formula, symmetry, functional, volume [Å^3/atom], lab value
La7CrTi8Sb8O48, P312, r2SCANh, 13.0, -
Na3AlTe3, P21/c, r2SCAN+rVV10, 30.6, volume = 31.50 Å³/atom (diffraction)
Sr3BiN, P63/mmc, r2SCAN, 29.7, -
La2In, P-6m2, r2SCAN, 33.3, -